DFT results

A 2D sheet of ordered GaSe₀.₅S₀.₅ (bilayer, parallel stacking, Se over S) was studied in PBE+D3(BJ), where its lattice parameter along the a axis equals 3.689 Å, its mean NN distance equals 2.419 Å, its thickness between the outermost atoms equals 13.24 Å and its center-to-center interlayer distance equals 8.486 Å. InGaNAs (space group Pmm2) was studied in PBEsol, where its lattice parameter along the a axis equals 3.533 Å, its cell parameter along the b axis equals 3.856 Å, its unit-cell parameter c equals 5.460 Å, its density equals 6.106 g cm⁻³, its mean NN distance equals 2.174 Å and its mean interatomic distance between indium and its 2 nearest neighbouring atoms equals 2.224 Å. Within PBEsol, MnSb (space group P63/mmc) is found to have a lattice parameter along the a axis of 3.990 Å, a unit-cell parameter c of 5.451 Å, a density of 7.809 g cm⁻³, a mean NN distance of 2.676 Å and a mean interatomic distance between antimony and its 6 nearest neighbouring atoms of 2.676 Å. In the lab, MnSb (P63/mmc) shows a = 4.12, c = 5.784 Å (NiAs type) and a density of 6.86 g/cm³ (NiAs type). Within PBEsol, ordered AlP₀.₅As₀.₅ (space group No. 115) is found to have a lattice parameter along the a axis of 3.943 Å, a unit-cell parameter c of 5.572 Å, a density of 3.065 g cm⁻³, a mean NN distance of 2.400 Å and a mean interatomic distance between aluminum and its 4 nearest neighbouring atoms of 2.414 Å. Within PBE+D3(BJ), a 2D sheet of indium telluride (InTe) (two stacked monolayers, same orientation, tellurium over hollow sites) is found to have a lattice parameter along the a axis of 4.298 Å, a mean NN distance of 2.815 Å, a thickness between the outermost atoms of 14.29 Å and a center-to-center interlayer distance of 8.703 Å. Within PBEsol, ordered TiSi₀.₇₅Ge₀.₂₅ (space group No. 47) is found to have a lattice parameter along the a axis of 3.614 Å, a cell parameter along the b axis of 4.251 Å, a unit-cell parameter c of 7.553 Å, a density of 4.986 g cm⁻³, a mean NN distance of 2.601 Å and a mean interatomic distance between titanium and its 12 nearest neighbouring atoms of 2.749 Å. B₂NP (space group No. 160) was studied in PBE, where its lattice parameter along the a axis equals 2.914 Å, its unit-cell parameter c equals 14.47 Å, its density equals 3.118 g cm⁻³, its mean NN distance equals 1.694 Å and its mean interatomic distance between phosphorus and its 4 nearest neighbouring atoms equals 1.882 Å. Within PBE+D3(BJ), a sheet of In2TeSe is found to have a lattice parameter along the a axis of 4.157 Å, a mean NN distance of 2.747 Å and a thickness between the outermost atoms of 5.485 Å. A 2D sheet of GeBrI (bilayer, 180° twist, I on top of I) was studied in rev-vdW-DF2, where its lattice parameter along the a axis equals 4.130 Å, its mean NN distance equals 2.899 Å, its thickness between the outermost atoms equals 9.996 Å and its center-to-center interlayer distance equals 6.614 Å. A 2D sheet of WSSe (two stacked monolayers, same orientation, selenium over hollow sites) was studied in PBE+D3(BJ), where its lattice parameter along the a axis equals 3.218 Å, its mean NN distance equals 2.454 Å, its thickness between the outermost atoms equals 9.474 Å and its center-to-center interlayer distance equals 6.212 Å. Within r2SCAN, CsSnClI₂ (space group No. 123) is found to have a lattice parameter along the a axis of 6.291 Å, a unit-cell parameter c of 5.514 Å, a density of 4.116 g cm⁻³, a mean NN distance of 3.197 Å and a mean interatomic distance between iodine and its 2 nearest neighbouring atoms of 3.145 Å. Within PBEsol, CuAu-ordered CuInS₂ is found to have a lattice parameter along the a axis of 3.899 Å, a unit-cell parameter c of 5.442 Å, a density of 4.867 g cm⁻³, a mean NN distance of 2.332 Å and a mean interatomic distance between copper and its 4 nearest neighbouring atoms of 2.282 Å. When CuInS2 (P-4m2) is measured, a = 3.932, c = 5.498 Å (single crystal, single-crystal X-ray diffraction). When CuInS2 (chalcopyrite, I-42d) is measured, the density is 4.75 g/cm³. A sheet of CrPCl (two layers, turned 180°, P over Cl) was studied in rev-vdW-DF2, where its lattice parameter along the a axis equals 3.465 Å, its mean NN distance equals 2.352 Å, its thickness between the outermost atoms equals 8.486 Å and its center-to-center interlayer distance equals 5.874 Å. Within PBE+D3(BJ), a sheet of Bi2Te3 (two layers, parallel, Te over a deeper Te) is found to have a lattice parameter along the a axis of 4.354 Å, a mean NN distance of 3.093 Å, a thickness between the outermost atoms of 17.71 Å and a center-to-center interlayer distance of 10.16 Å. Within r2SCAN, HfSn3S8 (space group R-3m) is found to have a lattice parameter along the a axis of 7.381 Å, a unit-cell parameter c of 17.99 Å, a density of 4.643 g cm⁻³, a mean NN distance of 2.567 Å and a mean interatomic distance between sulfur and its 3 nearest neighbouring atoms of 2.574 Å. Within PBE+D3(BJ), a 2D sheet of ordered InSe₀.₅S₀.₅ (2L, θ = 180°, Se atop In) is found to have a lattice parameter along the a axis of 3.939 Å, a mean NN distance of 2.593 Å, a thickness between the outermost atoms of 13.53 Å and a center-to-center interlayer distance of 8.252 Å.